Relaxed structures from a DFT study of Mn on Pb's site in Pb2ZrTiO6 (R3m)

They can include metastable forms and reference structures, such as a clean host or a free molecule. Learned potentials proposed many of the starting structures, and made any amorphous part.

A periodic cell (MnO36Pb11Ti6Zr6, net moment 3 μB), relaxed in DD-RSH-CAM:
60
Lattice="5.7339 -6.621 -4.7477 -2.867 8.2762 -4.7477 5.7339 6.621 4.7477" pbc="T T T"
O 4.182 2.396 -7.754
Ti 2.865 1.694 -6.291
O 4.341 0.809 -5.379
O 2.986 3.275 -5.351
O 4.267 5.805 -5.35
O 5.777 -1.7 -5.284
O 7.057 5.703 -5.304
O 1.359 5.818 -5.288
Pb 5.662 3.3 -4.76
Mn -1.699 7.585 -4.259
Zr 5.654 0.021 -3.895
Zr 8.544 4.904 -3.888
Zr 2.908 5.004 -3.896
O 8.629 6.734 -2.992
O 4.158 -0.877 -2.851
O 7.169 -0.907 -2.906
O 5.791 1.73 -2.887
O 1.419 4.061 -2.917
O 4.394 4.051 -2.901
O 2.92 6.709 -2.854
O 4.238 9.045 -2.93
O 7.115 4.041 -2.834
O 1.504 9.036 -2.843
O 7.125 9.013 -2.671
Pb 5.994 -3.245 -2.496
Pb 8.388 1.669 -2.392
Pb 2.632 1.781 -2.446
Pb 0.203 6.509 -2.42
Pb 5.755 6.816 -2.429
Ti 2.978 -1.695 -1.606
Ti 8.673 -1.636 -1.462
Ti -0.068 3.279 -1.451
Ti 5.685 3.34 -1.484
Ti 2.876 8.307 -1.503
O 2.631 -0.024 -0.556
O 8.486 -0.013 -0.557
O 4.294 2.46 -0.569
O 7.109 2.455 -0.571
O 1.458 2.594 -0.603
O 5.74 4.932 -0.558
O 7.279 7.341 -0.57
O 4.38 7.511 -0.597
O 2.969 9.957 -0.596
O 10.012 2.521 -0.536
O 1.548 7.47 -0.507
O 4.192 12.59 -0.544
Pb 8.418 5.126 -0.122
Pb 5.914 0.083 -0.021
Pb 2.7 4.964 -0.026
Pb 5.713 9.94 0.028
Zr 2.942 1.668 0.847
Zr 8.737 1.655 0.899
Zr 5.635 6.616 0.905
O 7.185 5.685 1.776
O 2.711 3.371 1.871
O 4.167 5.699 1.899
O 5.798 8.375 1.868
O 4.405 10.732 1.858
O 8.466 3.377 1.971
Pb 5.898 3.414 2.293

A periodic cell (MnO36Pb11Ti6Zr6, net moment 5 μB), relaxed in DD-RSH-CAM with forces of up to 0.11 eV/Å left:
60
Lattice="5.7339 -6.621 -4.7477 -2.867 8.2762 -4.7477 5.7339 6.621 4.7477" pbc="T T T"
O 4.204 2.436 -7.671
Ti 2.891 1.683 -6.284
O 5.792 -1.658 -5.347
O 4.319 0.81 -5.343
O 2.939 3.281 -5.341
O 1.367 5.805 -5.286
O 4.294 5.788 -5.341
O 7.118 5.79 -5.285
Pb 0.024 3.343 -4.713
Pb 5.71 3.293 -4.731
Mn -2.134 7.838 -4.542
Zr 5.662 -0.01 -3.873
Zr 8.586 4.927 -3.867
Zr 2.912 4.993 -3.876
O 7.19 -0.899 -2.908
O 5.802 1.724 -2.894
O 4.405 4.05 -2.888
O 7.119 4.036 -2.85
O 1.392 4.091 -2.907
O 2.884 6.707 -2.869
O 8.633 6.694 -2.909
O 1.537 9.041 -2.865
O 4.253 9.028 -2.917
O 4.153 -0.877 -2.847
O 7.189 8.986 -2.771
Pb 6.012 -3.323 -2.463
Pb 2.691 1.709 -2.409
Pb 8.386 1.679 -2.404
Pb 0.142 6.541 -2.375
Pb 5.8 6.812 -2.434
Ti 2.971 -1.697 -1.561
Ti 8.682 -1.63 -1.463
Ti -0.052 3.269 -1.47
Ti 5.687 3.34 -1.48
Ti 2.879 8.301 -1.501
O 2.671 -0.005 -0.58
O 8.507 -0.01 -0.563
O 1.433 2.537 -0.585
O 4.298 2.466 -0.573
O 7.126 2.455 -0.572
O 1.485 7.436 -0.576
O 7.241 7.369 -0.571
O 4.341 7.483 -0.589
O 2.925 9.931 -0.596
O 4.207 12.538 -0.57
O 10.037 2.513 -0.539
O 5.761 4.928 -0.55
Pb 8.415 5.125 -0.095
Pb 5.892 0.053 -0.005
Pb 2.727 4.948 -0.004
Zr 2.943 1.64 0.867
Zr 8.728 1.664 0.887
Zr 5.637 6.63 0.887
O 7.176 5.719 1.809
O 2.741 3.381 1.866
O 8.475 3.381 1.95
O 4.179 5.714 1.901
O 5.805 8.373 1.884
O 4.412 10.698 1.855
Pb 5.928 3.382 2.299

A periodic cell (MnO36Pb11Ti6Zr6, charge +2, net moment 3 μB), relaxed in DD-RSH-CAM with forces of up to 0.17 eV/Å left:
60
Lattice="5.7339 -6.621 -4.7477 -2.867 8.2762 -4.7477 5.7339 6.621 4.7477" pbc="T T T"
O 1.724 2.399 -7.716
O 4.336 2.434 -7.639
O 3.022 -0.056 -7.197
Ti 2.843 1.678 -6.192
O 7.12 5.645 -5.394
O 5.782 -1.725 -5.257
O 4.42 0.943 -5.253
O 4.295 5.825 -5.29
O 4.649 -4.379 -5.212
O 2.91 3.298 -5.249
O 1.422 5.851 -5.243
Pb 5.789 3.541 -4.766
Pb 3.062 8.079 -4.826
Mn 5.914 -5.549 -4.301
Zr 8.657 5.406 -4.047
Zr 2.791 4.91 -3.901
Zr 5.622 0.051 -3.819
O 3.099 -3.324 -2.92
O 7.21 -0.905 -2.865
O 0.161 1.732 -2.883
O 4.499 4.147 -2.853
O 7.327 4.151 -2.942
O 3.056 6.66 -2.872
O 5.925 1.8 -2.837
Pb 8.367 2.038 -2.785
O 1.537 8.922 -2.828
O 4.363 9.048 -2.822
O 4.239 -0.777 -2.632
Pb 2.523 1.764 -2.622
O 1.534 3.972 -2.624
Pb 5.49 6.551 -2.491
Pb 5.96 -3.082 -2.39
Pb -0.106 6.853 -2.372
Ti 2.958 -1.965 -1.851
Ti 8.685 -1.547 -1.555
Ti -0.096 3.435 -1.649
Ti 5.673 3.27 -1.496
Ti 2.862 8.304 -1.545
O 4.451 12.041 -0.744
O 7.309 2.561 -0.606
O 5.91 4.94 -0.585
Pb 8.321 5.055 -0.602
O 4.359 7.344 -0.562
O 8.494 -0.09 -0.508
O 1.574 1.973 -0.472
O 4.416 2.459 -0.496
O 1.553 7.329 -0.536
O 2.997 9.752 -0.476
O 7.316 7.455 -0.418
Pb 5.43 9.89 -0.308
Pb 2.668 5.241 -0.153
O 3.224 14.058 0.013
Zr 8.649 1.571 0.696
Zr 5.713 6.634 0.909
Zr 3.048 1.835 0.979
O 4.256 5.657 1.906
O 4.437 10.698 1.92
O 2.779 3.422 1.952
O 7.223 5.584 1.96
Pb 5.784 3.542 2.181
